CsK₂TlF₄ (Cm) by GGA-PBEsol => ε_s 14
rhombohedral perovskite LaCrO₃ by PBE0 (remark: not the ground state) => total magnetic moment per atom 0.6 μB/atom
Ta2NbMo2Rh (I4/mmm) by PET-MAD-S 1.6 (machine-learned potential) => formation energy from the elements -0.3 eV atom⁻¹
YPd₂Sn (Fm3̄m) by HSE => formation energy from the elements -1.1 eV atom⁻¹
SrVNO₂ (Ima2), lattice parameters set to SrNbNO₂ values by GW (G₀W₀@r2SCAN) => calculated E_gap 3.0 eV
Sc₂TaNbO₈ (C2) by GGA-PBEsol => S-wave velocity of the polycrystalline material 3.144 km s⁻¹, Debye temperature Θ_D from the average sound velocity 474.7 K
Mg2PN3 (Cmc21) by TASK => calculated E_gap 5.6 eV [observed: band gap 5.3 eV (powder, N K-edge X-ray emission and absorption spectroscopy)]
Li2CdSnTeSe3 (Cm) by GGA-PBEsol (remark: doubtful) => mean clamped-ion dielectric constant 7.098, long-wavelength index of refraction (isotropic average) 2.664
InHBr (Immm) by DFT-LDA (remark: doubtful: it includes the strain energy of another functional's geometry) => formation energy from the elements -0.5 eV atom⁻¹
Sr₂YAgSe₄ (P2/m), under 2 GPa by evGW0@r2SCAN => calculated lowest direct bandgap 2.546 eV
Ag₂AlBS₄ (I4̄) by MACE-MPA-0 (machine-learned potential) => Voigt–Reuss–Hill shear modulus 22.60 GPa, isotropic Young's modulus in the Voigt–Reuss–Hill (VRH) scheme 61.40 GPa, C11 104.2 GPa, C12 60.75 GPa, C13 60.11 GPa, C33 85.43 GPa
CdCo₂P₂ (I4/mmm), biaxial ε_∥ = +0.75%, (100) plane by HSE => density of states within about 0.2 eV of the Fermi energy 0.288 states/eV per atom, strain energy 1.257 meV per atom, average in-plane normal stress (+ tensile, − compressive) 2.071 GPa
Rh₂AuAl (P4/mmm) by r²SCAN => density of states within about 0.2 eV of the Fermi energy 0.920 states/eV per atom, average Fermi velocity 3.102 10⁵ m/s
Sr₂OTe (P4/nmm) by revPBE0 => calculated E_gap 3.6 eV
CuAgB₂S₂Se₂ (C2), biaxial ε_∥ = -0.8%, (010) plane by DFT-LDA => calculated E_gap 1.5 eV
TiNb₃ (P4/mmm) by PET-OMAD-S (machine-learned potential) => Voigt–Reuss–Hill shear modulus 15.93 GPa, isotropic Young's modulus in the Voigt–Reuss–Hill (VRH) scheme 45.96 GPa, C11 152.3 GPa, C12 129.2 GPa, C13 115.4 GPa, C33 168.4 GPa [observed: Ti0.25Nb0.75 (alloy, Im-3m): Young's modulus 104 GPa (298 K, dynamic impact)]